| Crystal | Space group | Functional | Volume [Å³/atom] | experiment |
|---|---|---|---|---|
| open-framework Si (Si24) | Cmcm, No. 63 | DFT (LDA) | 21.1 | Si (Fd-3m): volume = 20.02 Å³/atom (298 K, diffraction) |
| Cu3Sn | Pm-3m, No. 221 | PET-OMAD-S (machine-learned potential) | 13.8 | Cu3Sn (Cmcm): volume = 14.29 Å³/atom (293 K, diffraction) |